DFT results

When Zn2AsI [No. 33] is calculated with r²SCAN+rVV10, the magnetic moment is 0.0 μB/atom.

We ran r²SCAN+U on Ni38TeO40 [Cm] and found that its bulk modulus is 201 GPa.

In experiments on TiO(SO4) (Pnma), the volume is 12.95 Å³/atom (298 K, diffraction). We ran r2SCAN on TiO(SO4) [Pnma] and found that its volume is 12 Å³/atom.

When ZnGa17N18 [No. 8] is calculated with r2SCAN, the density is 6.08 g/cm³, the energy above competing phases is 36 meV/atom, the cohesive energy is 4.36 eV/atom and the states at Fermi level is 0.13 per eV per atom.